{"compound": "Sr3NbFe2S9", "space_group": "P-3m1", "method": "optB86b-vdW", "net spin moment [μB per atom]": 0.42}
{"compound": "ZnPt₄Fe", "space_group": "P4/mmm, no. 123", "system": "under biaxial strain of -1.5% in the (001) plane", "method": "PBEsol", "lattice parameter a [Å]": 2.704, "c-axis lattice parameter [Å]": 11.46, "crystallographic density Dx [g/cm^3]": 17.88, "nearest-neighbor distance averaged over all atoms [Å]": 2.640, "shortest bond length from Zn to its first coordination sphere [Å]": 2.658, "longest Zn–X distance (X = first-shell neighbor) [Å]": 2.704}
{"compound": "ScSrS₂", "space_group": "P4/mmm, no. 123", "method": "AM05", "average DOS within approximately ±0.4 eV of the Fermi level [states/eV per atom]": 0.487}
{"compound": "Pb₅Se₄Te", "space_group": "P3m1, no. 156", "method": "HSE06", "computed Eg^dir [eV]": 1.196}
{"compound": "C₂H₉N₁₁O₈", "space_group": "C2/c, no. 15", "system": "external pressure of 0.5 GPa", "method": "HSE06+D3(BJ)", "mean atomic volume [Å³/atom]": 9.1, "measured": "C2H9N11O8 (C2/c) at ambient pressure: volume = 9.33 Å³/atom (200 K, diffraction)"}
{"compound": "Cd2HfZrN4", "space_group": "Cmmm", "method": "HISS+SOC", "computed electronic band gap [eV]": 0.00}
{"compound": "alpha-oxygen", "space_group": "C2/m, no. 12", "method": "rVV10", "net spin moment [μB per atom]": 1.00}
{"compound": "rocksaline WMgN₂", "method": "r2SCAN+SOC", "harmonic mean of the directional hole effective masses [m₀]": 0.378}
{"compound": "PtNiMg₄S₈", "space_group": "C2/m, no. 12", "method": "PET-OMAD-S (machine-learned potential)", "mean atomic volume [Å³/atom]": 19.1}
{"compound": "Ga₃Co₄Fe", "space_group": "Pmmm, no. 47", "method": "r²SCAN", "remark": "doubtful", "average DOS within approximately ±0.2 eV of the Fermi level [states/eV per atom]": 0.357, "spin polarization P close to the Fermi level [%]": 36.78, "maximum site-projected spin moment [Bohr magnetons]": 3.061}
{"compound": "AlNaSe₂", "space_group": "I-42d, no. 122", "system": "at the lattice parameters of AgAlSe₂", "method": "r²SCAN", "effective mass of electrons [m₀]": 0.26}
{"compound": "IrCo₅Mo₂", "space_group": "Amm2, no. 38", "method": "PBEsol", "crystallographic density Dx [g/cm^3]": 12.04, "nearest-neighbor distance averaged over all atoms [Å]": 2.490, "lattice parameter a [Å]": 4.093, "unit-cell parameter b [Å]": 5.168, "c-axis lattice parameter [Å]": 8.852, "mean distance between the iridium site and the 12 closest atoms [Å]": 2.559}
{"compound": "AuAgPt₆", "space_group": "P4/mmm, no. 123", "system": "under biaxial strain of +1.5% in the (001) plane", "method": "r2SCAN-L", "mean atomic volume [Å³/atom]": 16.3}
{"compound": "Ta7Ir", "space_group": "Pm-3", "method": "r²SCAN", "lattice parameter a [Å]": 5.212, "crystallographic density Dx [g/cm^3]": 17.11, "nearest-neighbor distance averaged over all atoms [Å]": 2.664}
{"compound": "AgPd₃AuNi", "space_group": "P-6m2, no. 187", "method": "LAK", "net spin moment [μB per atom]": 0.19}
{"compound": "PdY₈", "space_group": "P-62m, no. 189", "system": "under biaxial strain of -2.4% in the (0001) plane", "method": "PBEsol+DMFT", "computed electronic band gap [eV]": 0.00}
{"compound": "SnBa₂Se₂S₂", "space_group": "P2₁/m, no. 11", "method": "HSE06", "mean distance between the tin site and the 4 closest atoms [Å]": 2.447}
{"compound": "MoNb₂TaS₈", "space_group": "Pmm2, no. 25", "system": "external pressure of 1 GPa", "method": "r2SCAN+D3(BJ)", "mean atomic volume [Å³/atom]": 18.7}
{"compound": "Cu2MnGeSe4", "space_group": "Pmn21", "method": "MACE-MPA-0 (machine-learned potential)", "B0 [GPa]": 54}
{"compound": "Rh₂TaMg", "space_group": "P4/mmm, no. 123", "method": "HSE06", "remark": "doubtful: it relaxed to a cell whose proportions differ from the given one's by over 8%", "mean atomic volume [Å³/atom]": 15.6}
{"compound": "GaSc2InN4", "space_group": "P2/m", "method": "B3LYP", "computed Eg^dir [eV]": 3.504}
{"compound": "NiAs-type barium monoxide", "system": "external pressure of 12 GPa", "method": "PBEsol", "mean atomic volume [Å³/atom]": 17.9}
{"compound": "α-VSr₂O₄", "system": "under biaxial strain of -0.5% in the (100) plane", "method": "LDA", "net spin moment [μB per atom]": 0.11}
{"compound": "CoGeSi", "space_group": "P6₃/mmc, no. 194", "method": "PBEsol", "heat of formation [eV/atom]": 0.10}